Computed values

CsCl-type PtSc
functional: r2SCAN
volume per atom: 17.7 A^3/atom
observed: volume = 17.45 Å³/atom (diffraction)

RbKCl2F8 in I-4
functional: r2SCAN
electron DOS effective mass: 19 m_e
electron effective density of states (Nc) at room temperature: 2e+21 cm⁻³
ΔE to next CB: 0.01 eV
effective mass of holes: 6.4 m_e
density-of-states mass md* for holes: 6.3 m_e
valence-band effective DOS at room temperature: 4e+20 cm⁻³

CHf₄In₂N in P-3m1
functional: r2SCAN
average interband ε₂ between 800 and 2500 nm: 25

AgAu₂RhSc₄ in R-3m
functional: r2SCAN
reflectivity (450 nm): 31 %
reflectivity (550 nm): 34 %
reflectivity (633 nm): 52 %
reflectivity (650 nm): 54 %

Co₂Fe₅ in R-3m
functional: r2SCAN
worst-axis ρ0λ: 13.3 ×10⁻¹⁶ Ω m²
charge-current spin polarization Pj: 79 %

Y2CuGa in P4/mmm
functional: r2SCAN
DOS at EF: 0.61 per eV per atom

La2Si3O9 in C2/m
functional: r2SCAN
single-crystal elastic constant C44: 74.0 GPa
single-crystal elastic constant C55: 91.4 GPa
single-crystal elastic constant C66: 94.4 GPa
single-crystal elastic constant C15: -34.3 GPa
single-crystal elastic constant C25: -1.0 GPa
single-crystal elastic constant C35: -19.2 GPa

FrCuF3 in I4/mcm
functional: r2SCAN shifted to the HSE06 gap
refractive index n (λ → ∞): 1.62
high-frequency relative permittivity: 2.62
n at 589 nm: 1.64
optical birefringence (λ → ∞): 0.123
optical birefringence at 589 nm: 0.145
Vd: 40

NbNiRb₂S₄ in Fddd
functional: r2SCAN+rVV10
per-atom electron population of the occupied Rb(4p) states: 6.0
VBM-referenced center of mass of the occupied Rb 4p partial DOS: -11.12 eV
per-atom electron population of the occupied Ni(3d) states: 8.6
VBM-referenced center of mass of the occupied Ni 3d partial DOS: -1.84 eV
per-atom electron population of the occupied Nb(4d) states: 4.1
per-atom electron population of the occupied S(3p) states: 4.7

Cs3ZnF6 in C2/m
functional: r2SCAN
NN Zn–F separation: 1.95 Å
NN Cs–F separation: 2.77 Å

CrSn2F6 in C2/c
functional: r2SCAN+U+rVV10 shifted to the HSE06 gap
threshold energy for direct absorption of 1 per micrometer: 3.21 eV
computed excess of the optical onset over the energy gap: 0.06 eV
threshold energy for direct absorption of 10 per micrometer: 5.14 eV
absorption coefficient at 589 nm from direct transitions: 0.00 per μm
photovoltaic efficiency limit of a 0.5 μm film from direct optical transitions: 2.3 %

In₆ScZr in P4/mmm
functional: r2SCAN
hyperbolic spectral bandwidth Δ(ħω): 0.00 eV
average interband ε₂ between 800 and 2500 nm: 31